Computed values

| compound | symmetry | system | method | remark | energy of formation [eV per atom] | measured |
|---|---|---|---|---|---|---|
| ScInAlGaO6 | R3 | 1 + 1 superlattice | PBEsol | doubtful: it includes the strain energy of another functional's geometry | -2.58 | - |
| monoclinic Ni$_6$MoSn | P2$_1$/m | (2+2) SL | PBEsol | - | -0.16 | - |
| rhombohedral Hf$_3$CN | R32 | - | LAK | doubtful: it includes the strain energy of another functional's geometry | -1.09 | - |
| monoclinic NiCoCuGe$_2$ | Pm | (2+2) SL | r²SCAN | - | -0.12 | - |
| PdAuSn4Bi4 | C2 | 1 + 1 superlattice | PBEsol | - | -0.13 | - |
| trigonal InScY | P3m1 | (2+2) SL | AM05 | doubtful: it includes the strain energy of another functional's geometry | -0.39 | - |
| MnCrRhCo | P4/nmm | 1 + 1 superlattice | RPBE | doubtful: it includes the strain energy of another functional's geometry | 0.03 | - |
| trigonal Zn$_2$SeTe | P3m1 | - | PBEsol | - | -0.50 | - |
| Cd2ZnS3 | P3m1 | - | PBE+D3(BJ) | doubtful: it includes the strain energy of another functional's geometry | -0.72 | - |
| InGaSb2 | P3m1 | - | PBEsol | - | -0.06 | - |
| Ni2Pt2GeSi3 | Pm | 2 + 2 superlattice | PBE | - | -0.53 | - |
| hexagonal MoB$_2$ | P6$_3$/mmc | - | PBEsol | - | -0.48 | MoB2 (hexagonal, P6/mmm): formation enthalpy = -96.2 kJ/mol (298 K) |
| hexagonal NbVN$_2$ | P$\bar{6}$m2 | - | PBE | doubtful: it includes the strain energy of another functional's geometry | -1.06 | - |
| monoclinic SnGeSSe | Pm | - | rev-vdW-DF2 | - | -0.42 | - |
| GeBi2SeTe3 | - | sheet | rVV10 | - | -0.12 | - |
| monoclinic Sn$_2$ZnMgSe$_4$ | Pm | (1+1) SL | PBEsol | - | -0.56 | - |
| tetragonal SnTaBa$_2$O$_6$ | P4/mmm | (2+2) SL | PBE | doubtful: it includes the strain energy of another functional's geometry | -2.49 | - |
| orthorhombic TaNaO$_3$ | Amm2 | - | PBEsol | - | -2.66 | TaNaO3 (orthorhombic perovskite, Pnma): formation enthalpy = -1378 kJ/mol (powder, 298 K, oxide melt solution calorimetry with thermochemical cycle) |
| monoclinic FeMgS$_2$O$_8$ | C2/m | (1+1) SL | PBE | - | -1.60 | - |
| monoclinic Ag$_2$K$_4$AsP | C2/m | (2+2) SL | PET-OMAD-S (machine-learned potential) | - | -0.35 | - |
| trigonal NiCuRu$_4$ | P$\bar{3}$m1 | (1+1) SL | r²SCAN | doubtful: it includes the strain energy of another functional's geometry | 0.19 | - |
| Sn4SSeTe2 | Pm | - | LDA | doubtful: it includes the strain energy of another functional's geometry | -0.33 | - |
| tetragonal Cd$_4$S$_2$TeSe | I$\bar{4}$2m | - | PET-OMAD-S (machine-learned potential) | - | -0.53 | - |
| In2GaAlSb4 | Pm | - | PET-OMat-S (machine-learned potential) | - | -0.11 | - |
| triclinic PtPdAs$_4$ | P$\bar{1}$ | (1+1) SL | PBE | doubtful: it includes the strain energy of another functional's geometry | -0.30 | - |
| monoclinic Cu$_4$Ni$_2$IrCo | Pm | (1+1) SL | r²SCAN | doubtful: it includes the strain energy of another functional's geometry | 0.06 | - |
| orthorhombic Cs$_2$IBr | Pmma | (4+4) SL | PET-OMat-S (machine-learned potential) | - | -1.75 | - |
| SnPbGe2P2As2 | Cm | 2 + 2 superlattice | PET-OMat-S (machine-learned potential) | - | 0.08 | - |
| SnPtS2SeTe | Pm | 2 + 2 superlattice | PBEsol | - | -0.34 | - |
| hexagonal CaCsBr$_3$ | P6$_3$/mmc | - | PET-OMAD-S+D3(BJ) (machine-learned potential) | - | -2.24 | - |
| rhombohedral AlBiO$_3$ | R3m | - | PBEsol | - | -2.20 | - |
| FeNiSeTe | P3m1 | 3 + 3 superlattice | PET-OMat-S (machine-learned potential) | - | -0.07 | - |